Calculated properties

formula; space group; case; method; remark; result; observed
Ni3Zn; Pm-3m; -; r2SCAN meta-GGA; -; "largest local moment 0.54 Bohr magnetons; magnetization 0.39 T; magnitude of the spin polarisation of the Fermi-level density of states 57 %; energy by which FM order is favored over the best competing order 49 meV per magnetic atom"; -
AgVP2Se6; P1, no. 1; -; r2SCAN+rVV10; -; theoretical band gap 0.52 eV; -
Ba3SiO; R-3c, no. 167; -; r2SCAN meta-GGA; -; "density 4.91 g/cm^3; energy above the convex hull of competing phases -23 meV/atom; cohesive energy of the solid 4.12 eV atom⁻¹"; -
LaTaO4; P2/c; -; r2SCAN meta-GGA; -; bulk modulus B_0 138 GPa; -
WC-type ZrS; P-6m2; -; r2SCAN meta-GGA; only rough, in a semimetal; ratio of the second-largest to the largest principal plasma energy 0.94; -
PbSc2Te4; Pnma, no. 62; (100)-oriented surface; r2SCAN meta-GGA; -; surface energy per unit area 0.36 J/m^2; -
Ag3Cu8AuO6; C2/m, no. 12; -; AMSET without the carriers' screening of phonons (r2SCAN's bands fitted to HSE06's, with spin-orbit coupling); -; "relative contribution of polar optical phonons to electron scattering in the pure crystal at 600 K 86 %; n-type power factor anisotropy at 600 K (AMSET, best-axis peak over worst-axis value at the same doping) 2.6; n-type PF_max at 600 K (AMSET, best axis) 10.0 μW/(cm K²); electron conductivity σ_n at 600 K (10¹⁹ electrons/cm³, AMSET) 12 S/cm; μ_n from AMSET at 600 K and 10¹⁹ electrons/cm³ 7 cm2/V·s"; -
chalcopyrite InGaAs2; -; -; r2SCAN+rVV10; -; "density 5.52 g/cm^3; energy above the convex hull of competing phases 8 meV/atom; cohesive energy of the solid 3.34 eV atom⁻¹"; -
ThGeC6; P63mc, no. 186; -; DFT (PBEsol); -; average volume per atom 23.8 Å3/atom; -
BaScHfSbSe6; Pc, no. 7; -; HSEsol; -; magnetization M 0.00 μB per atom; -
Pt2CuAl4; R-3m; wavelength: 800, thickness: 10; PBEsol, for the best-conducting or the mean polarisation; above a zero of ε1 at 2.21 eV that is too damped to count; lowest plasmon energy for the electric field along the most conductive direction or averaged over directions 18.70 eV; -
CaAl2SiS6; Cccm, no. 66; -; r2SCAN meta-GGA; -; "density 2.26 g/cm^3; energy above the convex hull of competing phases 35 meV/atom; cohesive energy of the solid 4.51 eV atom⁻¹"; -
KHg; Pm-3m, no. 221; -; r2SCAN+rVV10; -; average volume per atom 34.7 Å3/atom; KHg (P-1): volume 36.73 Å³/atom (diffraction)
Pb3Cd2O8; P4332, no. 212; (110)-oriented surface; r2SCAN meta-GGA; -; surface energy per unit area 0.70 J/m^2; -
RuOs2Al2Ge3; P-4n2, no. 118; temperature: 300; r2SCAN meta-GGA; -; lattice thermal conductivity along [001] at room temperature obtained by solving the BTE with r2SCAN force constants 0.86 W/mK; -
Ra2BaNiO4; P4/nmm; -; HSE06, on the structure from r2SCAN+U, of the electrons alone, at long wavelengths; -; "RI 1.998; optical anisotropy Δn 0.000"; -
AcNiGe2Si; I4mm, no. 107; -; DFT (PBEsol); -; "e-ph-limited resistivity at room temperature, minimised over current direction 8.73 μΩ-cm; resistivity anisotropy ρ_max/ρ_min 3.51; electron-phonon resistivity at 77 K in the Ziman approximation 1.60 μΩ-cm; temperature coefficient of the phonon-limited resistivity at room temperature 0.374 % per K; Drude transport lifetime τ_tr at room temperature 18.8 fs; plasma frequency (PBEsol) 4.77 eV"; -
SrHgO2; R-3m, no. 166; -; r2SCAN meta-GGA; -; ΔE_f -1.86 eV atom⁻¹; -
Y3O2NS; P63mc, no. 186; wavelength: 266, thickness: 1000, diameter: 30, bias: 2, gap: HSE06, bands: semilocal; a photodiode's simulation (drift-diffusion, with HSE06's gap and AMSET on r2SCAN's bands); -; "PD bandwidth 3.70 GHz; quantum efficiency at a wavelength of 266 nm 100 %; bandwidth × quantum efficiency 3.70 GHz; saturation photocurrent density 752.8 A/cm²"; -
Bi2Nb3Te5; P1, no. 1; -; r2SCAN+rVV10; -; average volume per atom 29.6 Å3/atom; -
InPa3N6; Cmc21, no. 36; -; G0W0 with the Bethe-Salpeter equation (from r2SCAN); estimated for the indirect exciton, with the direct one at 2.85 eV; theoretical optical gap E_opt from G_0W_0 plus the Bethe-Salpeter equation 2.73 eV; -
ZrNb2C3; Immm, no. 71; -; anisotropic Eliashberg theory in PBEsol; -; critical temperature within the anisotropic Migdal–Eliashberg formalism 6.1 K; -
SrTeO3 (strontium tellurite); P21/c, no. 14; spin polarization neglected; r2SCAN meta-GGA; -; ΔE_f -2.07 eV atom⁻¹; -
CdZn2O3; Imm2; -; r2SCAN meta-GGA; -; r2SCAN-calculated ε_inf 5.63; -